First-principles data

crystal; symmetry; method; result; measured
LiPdBi; F-43m; PBEsol with the coupling to phonons; Sommerfeld coefficient γ 5.18 mJ/(mol K²); -
SnTaS2; R-3m; vdW-DF-cx; volume 20.4 Å³/atom; SnTaS2 (P63/mmc): volume = 20.49 Å³/atom (diffraction)